Calculated properties

Task: estimate the HSE06@PBE result for WMoS2Se2 [P-6m2, No. 187] (-0.5% biaxial strain in the (0001) plane).
Answer: calculated band gap 1.27 eV
Measurements on WMoS2Se2 (alloy, P63/mmc) find an optical gap of 1.74 eV (nanostructure, UV-Vis absorbance).

Q: What does WC give for half-Heusler IrMnSb [F-43m, No. 216]?
A: The density of states within about 0.2 eV of the Fermi level is 0.420 states/eV per atom, the mean Fermi velocity is 4.338 10⁵ m/s, the spin polarisation near the Fermi level is 73.18 % and the largest spin moment on one atom is 3.137 μB.

Task: estimate the DFT-PBEsol result for CdMnSe2 [C2/m, No. 12] (-0.5% biaxial strain in the (010) plane).
Answer: net moment 0.00 μB per atom

Q: What does optB88-vdW give for PtReTe4 [P2/m]?
A: The energy of formation is 0.08 eV per atom.

Task: estimate the PW91 result for 211 MAX phase Nb2AlC.
Answer: density of states within about 0.2 eV of the Fermi level 0.398 states/eV per atom

Task: estimate the DFT (LDA) result for Pt2CuAl [P4/mmm] (+3.6% uniaxial strain along [001], other dimensions held).
Answer: lowest optical phonon at the zone centre (negative if imaginary) 84.56 cm⁻¹

Task: estimate the SCAN result for AgFeOSe [R3m, No. 160].
Answer: density of states within about 0.2 eV of the Fermi level 0.669 states/eV per atom, mean Fermi velocity 2.253 10⁵ m/s, spin polarisation near the Fermi level -56.90 % and largest spin moment on one atom 3.693 μB

Q: What does DFT-PBE give for LuTiO3Cl [C2/m, No. 12] (-0.8% biaxial strain in the (010) plane)?
A: The longest distance from Lu to its first shell of neighbours is 2.391 Å and the strain normal to the (010) plane is 0.561 %.

Q: What does DFT (LDA) give for 8H-silicon carbide?
A: The mean electron mass is 0.38 electron masses.
In the lab, SiC (phase not stated) shows an electron mass of 0.6 m_e.

Q: What does DFT-PBE give for MgCdSSe [P3m1] (-2.4% biaxial strain in the (10-10) plane, other dimensions held)?
A: The energy relative to the unstrained cell is 10.77 meV/atom and the mean in-plane stress, positive in tension is -2.851 GPa.

Task: estimate the MACE-MPA-0 (machine-learned potential) result for NiCu2Al3 [P-3m1].
Answer: shear modulus (Hill average) 42.28 GPa, Young's modulus (Hill average) 115.4 GPa, elastic constant C11 232.2 GPa, elastic constant C12 109.6 GPa, elastic constant C13 84.71 GPa and elastic constant C33 259.8 GPa

Q: What does MACE-MPA-0 (machine-learned potential) give for WNbCo4 [F-43m, No. 216]?
A: The bulk modulus is 239 GPa.